Calculated properties

We ran PBE0@PBE on the (110) facet of silica (space group I4̄, #82) (18.8 Å thick film) and found that its computed minimum direct band gap is 6.401 eV. Experimentally, bulk SiO2 (P42/mnm) has an optical gap of 8.75 eV (single crystal, 290 K, optical absorption threshold).
When the (0001) surface of α-quartz BeF2 (space group P3121) (5.2 Å film) is calculated with r2SCAN, the ionization energy is 10.1 eV.
When hawleyite (cadmium sulphide) is calculated with HSEsol, the computed minimum direct band gap is 1.911 eV. Experiment gives it a band gap of 2.4 eV (zincblende, 300 K, direct).
We ran rev-vdW-DF2 on Te substituting for Se (site 1 of 2) in W3MoS4Se4 (space group Pmm2) (1 in 8) and found that its lattice parameter a is 3.246 Å, its cell length b is 12.84 Å, its unit cell dimension c is 5.623 Å, its mean distance between the dopant and its 3 nearest neighbours is 2.710 Å and its volumetric strain based on volume per atom is 1.670 %.
We ran optB88-vdW on Ta substituting for Hf (site 1 of 2) in Ca3Hf3Sn2C2 (space group P-4m2) (8.33% Ta) and found that its N(E) within ~0.4 eV of E_F is 0.464 states/eV per atom.
We ran HSE06 on the (112̄0) facet of ZrSiC₂ (space group R3m, #160) (9.9 Å thick film) and found that its electron affinity χ is 2.5 eV.
When Mg substituting for Tl in TlLi₃Te₃ (space group Pm3̄m, #221) (1 out of 8) is calculated with PBE (remark: doubtful), the substitution energy E_sub is -1.2 eV.
When the (112̄0) facet of SnBeAs₂ (space group R3m, #160) (3.9 Å thick film) is calculated with LDA, the surface energy σ is 0.7 J/m^2.
We ran rev-vdW-DF2 on an ultrathin sheet of WSeTe (space group Pnnm, #58) (1L nanosheet) and found that its average nearest-neighbor distance ⟨d_NN⟩ is 2.606 Å, its thickness between the outermost atoms is 3.795 Å, its lattice parameter a is 3.414 Å and its cell length b is 5.886 Å.
We ran rev-vdW-DF2 on an ultrathin sheet of graphite (carbon) (space group P6₃/mmc, #194) (number of layers: 4) and found that its energy of cleavage is 0.4 J/m^2.
When the (112̄0) facet of CrTiC₂ (space group R3̄m, #166) (5.9 Å thick film) is calculated with PBEsol, the N(E) within ~0.2 eV of E_F is 0.602 states/eV per atom.
When Li3FeF6 (space group P-31m) is calculated with PBE+U, the largest on-site spin moment is 4.274 Bohr magnetons.
When I substituting for S in NbPbS2 (space group P63/mmc) (1 in 16) is calculated with PBE, the N(E) within ~0.4 eV of E_F is 0.294 states/eV per atom.
We ran revPBE on HfZrO4 (space group Pmmn) and found that its computed energy band gap is 4.3 eV.
We ran HSE06 on the (110) facet of 3C-silicon carbide (space group F4̄3m, #216) (10.8 Å thick hydrogen-passivated film) and found that its computed minimum direct band gap is 2.849 eV. Experiment gives bulk SiC (cubic, F-43m) a smallest direct gap of 6.0 eV (300 K).
We ran SevenNet-l3i5 (machine-learned potential) on AlSc₂InO₆ (space group R3, #146) and found that its Hill shear modulus is 80.25 GPa, its polycrystalline Young's modulus (Hill) is 208.3 GPa, its elastic constant C11 is 306.5 GPa, its elastic constant C12 is 141.8 GPa, its elastic constant C13 is 105.9 GPa and its elastic constant C33 is 243.5 GPa.
When Ti substituting for Hf (site 1 of 2) in WHf₄C₅ (space group R3̄m, #166) (1 out of 12) is calculated with SevenNet-0 (machine-learned potential), the substitution energy E_sub is 0.3 eV.
When a neutral Al-on-Sb antisite defect in Al₃As₂Sb (space group I4̄m2, #119) (30-atom host supercell) is calculated with r2SCAN, the mean radial shift ⟨Δr⟩ of the defect's first neighbours (negative if inward) is -0.057 Å and the maximum change in position of a host atom is 0.149 Å.
We ran PBE on the (010) facet of Si₂GeN₄ (space group P2₁/m, #11) (6.0 Å thick film) and found that its average nearest-neighbor distance ⟨d_NN⟩ is 1.706 Å, its film thickness (nucleus to nucleus) is 4.995 Å and its separation of the closest pair of atoms is 1.623 Å.
We ran PBE on a (111) film of Ru (about 11 Å thick) and found that its work function Φ is 5.0 eV.
We ran PBE on In₃PAsSb (space group P3m1, #156) and found that its V/N is 31 Å3/atom.
When strontium aluminum niobate (space group P4/mmm, #123) is calculated with PBE0@PBE, the computed energy band gap is 3.2 eV.
When Hg₂Pt (space group P4/mmm, #123) is calculated with PBEsol (remark: doubtful), the N(E) within ~0.4 eV of E_F is 0.288 states/eV per atom.
When the (010) facet of PdSr₂O₃ (space group Immm, #71) (7.9 Å thick film) is calculated with PBEsol, the electron affinity χ is 3.3 eV.
We ran PBEsol on the (0001) facet of trigonal tellurium (11.9 Å thick film) and found that its ionization energy is 5.2 eV. When Te (P3121) is measured, the ionisation energy is 4.9 eV (photoemission threshold).
When the (101̄0) facet of wurtzite gallium antimonide (space group P6₃mc, #186) (14.9 Å thick film) is calculated with HSE06, the ionization energy is 4.8 eV. As measured, GaSb (F-43m) has an ionisation energy of 4.91 eV.
When the (112̄0) facet of NbTaC₂ (space group P6̄m2, #187) (9.2 Å thick film) is calculated with PBEsol, the computed energy band gap is 0.0 eV.
We ran SevenNet-l3i5 (machine-learned potential) on P substituting for Se (7-fold site) in ZnNa₆Se₄ (space group P6₃mc, #186) (1 out of 16) and found that its substitution energy E_sub is 2.2 eV.
We ran PBE on the (100) surface of RbAuO2 (space group Cmcm) (11.8 Å film) and found that its ionization energy is 3.6 eV.
We ran HSE06@PBE on an ultrathin sheet of bismuth(III) sulfide (space group R3̄m, #166) (1L nanosheet) and found that its electron affinity χ is 5.1 eV.
We ran MACE-MPA-0 (machine-learned potential) on Sn₃SrBa₂O₉ (space group P3̄m1, #164) and found that its polycrystalline transverse sound velocity is 3.540 km s⁻¹ and its elastic Debye temperature θ_D is 480.7 K.
When P substituting for N in HfZrN2 (space group P-6m2) (1 in 18) is calculated with vdW-DF (remark: doubtful: it includes the strain energy of another functional's geometry), the substitution energy E_sub is 3.5 eV.